Computed values

formula  symmetry  functional  volume [Å³/atom]  experiment
orthorhombic LaScO3  Pnma  PBEsol  13.1  volume = 13.31 Å³/atom (diffraction)
Li3Zn  P-6m2  HSE12s  17.6  -